{"compound": "Co₂Ag₃Ni₃", "space_group": "Amm2", "method": "r²SCAN", "net magnetic moment μ [μB/atom]": 0.69}
{"compound": "FeCo₂Ga₃", "space_group": "P4/mmm", "system": "biaxially strained by +2% in the (001) plane", "method": "PBEsol", "net magnetic moment μ [μB/atom]": 0.02}
{"compound": "KUO3", "space_group": "Pm-3m", "method": "LDA", "net magnetic moment μ [μB/atom]": 0.20}
{"compound": "RhNi₇", "space_group": "Fm3̄m", "system": "-2.4% equibiaxial strain in (001), other strain components zero", "method": "r²SCAN", "net magnetic moment μ [μB/atom]": 0.74}
{"compound": "Hf₂TiCrN₄", "space_group": "Pmm2", "system": "biaxially strained by +1.6% in the (100) plane", "method": "PBEsol", "remark": "doubtful: the k-mesh, or the interpolation on it, may be too coarse", "net magnetic moment μ [μB/atom]": 0.25}
{"compound": "NpFe₂Ge₂", "space_group": "I4/mmm", "method": "PBEsol", "remark": "doubtful", "net magnetic moment μ [μB/atom]": 0.54}
{"compound": "Mn₂Ga₃", "space_group": "P3̄m1", "method": "MS2", "net magnetic moment μ [μB/atom]": 0.73}
{"compound": "Ni₃Fe₂Co₃", "space_group": "Pm", "method": "PBEsol", "remark": "doubtful: the run may have ended in a false, metastable or unconverged electronic or spin state", "net magnetic moment μ [μB/atom]": 0.71}
{"compound": "Sr2La2NiW2O12", "space_group": "R-3m", "system": "at 5 GPa", "method": "HSE06", "net magnetic moment μ [μB/atom]": 0.11, "experiment": "Sr2La2NiW2O12 (R-3) at ambient pressure: saturation moment per atom = 0.1016 μB (powder, 2 K, SQUID saturation magnetization)"}
{"compound": "NiGaPb2O6", "space_group": "R3", "method": "AM05", "net magnetic moment μ [μB/atom]": 0.21}
{"compound": "RhMnNi₂Se₈", "space_group": "C2/m", "method": "HSE06", "remark": "not the ground state", "net magnetic moment μ [μB/atom]": 0.23}
{"compound": "Rh₄Co₄Hg₄Al₃Ga", "space_group": "P4̄3m", "method": "SCAN+rVV10", "net magnetic moment μ [μB/atom]": 0.38}